Calculated properties

With GGA-PBEsol, we obtain for zinc-blende BeTe a V/N of 22 Å³ per atom.

With PET-OMat-S (machine-learned potential), we obtain for AgIn2Li (P4/mmm, no. 123) a V/N of 20 Å³ per atom.

With PET-OMAD-S (machine-learned potential), we obtain for Hg4Zn2Se2STe3 (Pm) a V/N of 29 Å³ per atom.

In experiments on AlLiH4 (P21/c), the volume is 11.47 Å³/atom (diffraction). Calculations on AlLiH4 (P-43m, no. 215) with PET-MAD-S 1.6 (machine-learned potential) yield a V/N of 11 Å³ per atom.

Calculations on Ge2BiSbTe5 (Cm) with MACE-MPA-0 (machine-learned potential) yield a V/N of 33 Å³ per atom.

Measurements on PbSb2O6 (P-31m) find a volume of 14.49 Å³/atom (diffraction). Calculations on PbSb2O6 (P-31m, no. 162) with GGA-PBEsol yield a V/N of 15 Å³ per atom.

Calculations on Co2Fe (P-3m1, no. 164) with GGA-PBE yield a V/N of 11 Å³ per atom.

Calculations on PbSi2Ge3 (Cm, no. 8) with GGA-PBEsol yield a V/N of 24 Å³ per atom.

As measured, InSb (F-43m) has a volume of 34.12 Å³/atom (diffraction). Calculations on InSb (I-4m2, no. 119) with PBE+D3(BJ) yield a V/N of 35 Å³ per atom.

With SevenNet-0 (machine-learned potential), we obtain for NiPdCoMn (Pmm2, no. 25) a V/N of 13 Å³ per atom.

Calculations on ordered Al0.25In0.75Sb0.75As0.25 (R3m, no. 160) with MACE-MPA-0 (machine-learned potential) yield a V/N of 33 Å³ per atom.

When InCuS2 (I-42d) is measured, the volume is 21.22 Å³/atom (diffraction). With PET-OMat-S (machine-learned potential), we obtain for chalcopyrite InCuS2 a V/N of 22 Å³ per atom.